{"formula": "Zr2Fe2Ga", "sg": "P4/mbm", "xc": "DFT-r2SCAN", "shear modulus μ [GPa]": 43.2, "tensile modulus [GPa]": 115, "Poisson's ratio σ": 0.33, "ρ [g/cc]": 7.16, "bulk modulus (K) [GPa]": 114, "AU": 1.8}
{"formula": "CsU(PO4)2", "sg": "No. 12", "xc": "r2SCAN+U", "shear modulus μ [GPa]": 15.2, "tensile modulus [GPa]": 37.5, "Poisson's ratio σ": 0.23, "ρ [g/cc]": 4.18, "bulk modulus (K) [GPa]": 18.5, "AU": 1.7}
{"formula": "ordered YAu2Ga1.5Al0.5", "sg": "No. 115", "xc": "DFT-r2SCAN", "shear modulus μ [GPa]": 31.4, "tensile modulus [GPa]": 86.2, "Poisson's ratio σ": 0.37, "ρ [g/cc]": 10.2, "bulk modulus (K) [GPa]": 112, "AU": 0.37}
{"formula": "Y5RhTe4", "sg": "No. 139", "xc": "r2SCAN+rVV10", "shear modulus μ [GPa]": 36.2, "tensile modulus [GPa]": 91.7, "Poisson's ratio σ": 0.26, "ρ [g/cc]": 6.29, "bulk modulus (K) [GPa]": 64.7, "AU": 1.1}
{"formula": "Zr3GaC2", "sg": "No. 194", "xc": "DFT-r2SCAN", "shear modulus μ [GPa]": 112, "tensile modulus [GPa]": 271, "Poisson's ratio σ": 0.21, "ρ [g/cc]": 6.46, "bulk modulus (K) [GPa]": 154, "AU": 0.07}
{"formula": "Mg2RhPd", "sg": "No. 225", "xc": "DFT-r2SCAN", "shear modulus μ [GPa]": 62.1, "tensile modulus [GPa]": 159, "Poisson's ratio σ": 0.28, "ρ [g/cc]": 7.10, "bulk modulus (K) [GPa]": 118, "AU": 0.18}
{"formula": "NbIrAl", "sg": "P-62m", "xc": "DFT-r2SCAN", "shear modulus μ [GPa]": 96.6, "tensile modulus [GPa]": 253, "Poisson's ratio σ": 0.31, "ρ [g/cc]": 11.1, "bulk modulus (K) [GPa]": 220, "AU": 0.12}
{"formula": "vanadium diantimonide", "sg": "No. 140", "xc": "DFT-r2SCAN", "shear modulus μ [GPa]": 35.4, "tensile modulus [GPa]": 91.3, "Poisson's ratio σ": 0.29, "ρ [g/cc]": 7.62, "bulk modulus (K) [GPa]": 70.0, "AU": 1.8}
{"formula": "CaY2Se2S2", "sg": "No. 10", "xc": "r2SCAN+rVV10", "shear modulus μ [GPa]": 34.1, "tensile modulus [GPa]": 83.4, "Poisson's ratio σ": 0.22, "ρ [g/cc]": 3.91, "bulk modulus (K) [GPa]": 49.4, "AU": 0.41}
{"formula": "MnZrO3", "sg": "No. 161", "xc": "r2SCAN+U", "shear modulus μ [GPa]": 74.9, "tensile modulus [GPa]": 197, "Poisson's ratio σ": 0.31, "ρ [g/cc]": 5.28, "bulk modulus (K) [GPa]": 174, "AU": 0.05}
{"formula": "La3CuO2S3", "sg": "No. 62", "xc": "DFT-r2SCAN", "shear modulus μ [GPa]": 45.3, "tensile modulus [GPa]": 116, "Poisson's ratio σ": 0.28, "ρ [g/cc]": 5.81, "bulk modulus (K) [GPa]": 89.8, "AU": 0.29}
{"formula": "La3Zn3Al", "sg": "No. 12", "xc": "DFT-r2SCAN", "shear modulus μ [GPa]": 15.7, "tensile modulus [GPa]": 42.6, "Poisson's ratio σ": 0.35, "ρ [g/cc]": 5.97, "bulk modulus (K) [GPa]": 47.3, "AU": 7.2}
{"formula": "Cr2F7", "sg": "No. 74", "xc": "r2SCAN+U", "shear modulus μ [GPa]": 26.2, "tensile modulus [GPa]": 62.8, "Poisson's ratio σ": 0.20, "ρ [g/cc]": 3.27, "bulk modulus (K) [GPa]": 17.6, "AU": 5.6}
{"formula": "CuMg2O3", "sg": "C2/m", "xc": "DFT-r2SCAN", "shear modulus μ [GPa]": 98.7, "tensile modulus [GPa]": 244, "Poisson's ratio σ": 0.24, "ρ [g/cc]": 4.69, "bulk modulus (K) [GPa]": 140, "AU": 0.91}
{"formula": "Fe2PdO5", "sg": "No. 15", "xc": "r2SCAN+U", "shear modulus μ [GPa]": 79.6, "tensile modulus [GPa]": 211, "Poisson's ratio σ": 0.32, "ρ [g/cc]": 5.84, "bulk modulus (K) [GPa]": 197, "AU": 0.34}
{"formula": "LiMnP3O9", "sg": "No. 19", "xc": "r2SCAN+U", "shear modulus μ [GPa]": 38.8, "tensile modulus [GPa]": 99.9, "Poisson's ratio σ": 0.29, "ρ [g/cc]": 3.09, "bulk modulus (K) [GPa]": 78.5, "AU": 0.43}
{"formula": "antiperovskite Ti3TlC", "xc": "DFT-r2SCAN", "shear modulus μ [GPa]": 81.7, "tensile modulus [GPa]": 209, "Poisson's ratio σ": 0.28, "ρ [g/cc]": 7.83, "bulk modulus (K) [GPa]": 155, "AU": 0.10}
{"formula": "sinhalite (MgAlBO4)", "xc": "DFT-r2SCAN", "shear modulus μ [GPa]": 122, "tensile modulus [GPa]": 299, "Poisson's ratio σ": 0.22, "ρ [g/cc]": 3.46, "bulk modulus (K) [GPa]": 176, "AU": 0.25, "lab value": "density 3.49 g/cm³ (sinhalite)"}
{"formula": "CoMn4O8", "sg": "No. 166", "xc": "r2SCAN+U", "shear modulus μ [GPa]": 59.1, "tensile modulus [GPa]": 150, "Poisson's ratio σ": 0.27, "ρ [g/cc]": 4.47, "bulk modulus (K) [GPa]": 101, "AU": 1.9}
{"formula": "Ca2Rh2InSn3", "sg": "No. 8", "xc": "DFT-r2SCAN", "shear modulus μ [GPa]": 38.5, "tensile modulus [GPa]": 98.9, "Poisson's ratio σ": 0.28, "ρ [g/cc]": 7.07, "bulk modulus (K) [GPa]": 74.8, "AU": 0.74}
{"formula": "Er2Ni2In", "sg": "No. 127", "xc": "DFT-r2SCAN", "shear modulus μ [GPa]": 41.9, "tensile modulus [GPa]": 109, "Poisson's ratio σ": 0.31, "ρ [g/cc]": 9.87, "bulk modulus (K) [GPa]": 93.5, "AU": 0.40}
{"formula": "Fe2(C2O4)(HPO4)2·2H2O", "sg": "No. 2", "xc": "r2SCAN+U+rVV10", "shear modulus μ [GPa]": 23.4, "tensile modulus [GPa]": 59.6, "Poisson's ratio σ": 0.27, "ρ [g/cc]": 2.70, "bulk modulus (K) [GPa]": 39.8, "AU": 2.9}
{"formula": "Ca(OH)2", "sg": "C2/c", "xc": "DFT-r2SCAN", "shear modulus μ [GPa]": 30.3, "tensile modulus [GPa]": 77.1, "Poisson's ratio σ": 0.27, "ρ [g/cc]": 2.55, "bulk modulus (K) [GPa]": 55.2, "AU": 0.33, "lab value": "Ca(OH)2 (P-3m1): shear modulus 20.9 GPa (single crystal, Brillouin scattering), Young's modulus 52.2 GPa (single crystal, Brillouin scattering); Ca(OH)2 (P-3m1): Poisson's ratio 0.305; Ca(OH)2 (portlandite, P-3m1): density 2.241 g/cm³ (from X-ray cell); Ca(OH)2 (trigonal portlandite (brucite group), P-3m1): bulk modulus 32.4 GPa (single crystal, Brillouin spectroscopy)"}
{"formula": "cubic perovskite lithium barium hydride", "xc": "DFT-r2SCAN", "shear modulus μ [GPa]": 41.1, "tensile modulus [GPa]": 91.3, "Poisson's ratio σ": 0.11, "ρ [g/cc]": 3.82, "bulk modulus (K) [GPa]": 39.1, "AU": 0.02, "lab value": "density 3.756 g/cm³ (perovskite, X-ray powder diffraction)"}